First-principles data

| Formula | Symmetry | Case | Theory | Remark | Result | experiment |
|---|---|---|---|---|---|---|
| cubic LiAu | P2_13 | on the lattice of AuZn | r²SCAN | - | phonon-limited resistivity at 300 K 23.9 μΩ cm | - |
| rock-salt ScP | Fm-3m | - | AM05 | - | volume 18.1 Å³ per atom | volume 18.74 Å³/atom (diffraction) |
| cubic CuZnSi | F-43m | - | HISS+SOC | - | computed band gap 0.00 eV | - |
| orthorhombic In2RuFeSc2 | Amm2 | - | r²SCAN | doubtful: a missing or small moment may come from starting with too little spin, or none | energy of mixing from ScRuIn and ScFeIn in the I4mm structure 80.90 meV/atom | - |
| monoclinic CdBeSe2 | Cm | -2.25% biaxial strain in the (010) plane, other dimensions held | PBEsol | - | computed band gap 1.73 eV | - |
| tetragonal Zn2ZrCd | P4/mmm | on the lattice of MgZrZn2 | PET-MAD-S 1.6 (machine-learned potential) | without LO-TO splitting | highest zone-center phonon 194 cm⁻¹ | - |
| orthorhombic Al5RuTi2 | Cmmm | - | PBEsol | - | elastic Debye temperature 547.5 K | - |
| In2GaAlP3Bi | Cm | - | r²SCAN | doubtful: the gap is so narrow that the bands may be inverted | electron effective mass 0.07 electron masses | - |
| orthorhombic NiV | Cmmm | - | SevenNet-l3i5 (machine-learned potential) | - | volume 11.9 Å³ per atom | - |
| RhVO4 | I41md | - | r2SCAN+rVV10 | - | volume 10.0 Å³ per atom | - |
| trigonal ordered Sn0.5Ge1.5C | P3m1 | +1.6% biaxial strain in the (0001) plane | r²SCAN | without LO-TO splitting | highest zone-center phonon 654 cm⁻¹ | - |
| rhombohedral titanium disulfide (TiS2) | R3m | on the lattice of TiSe2 | LDA | without LO-TO splitting | highest zone-center phonon 355 cm⁻¹ | - |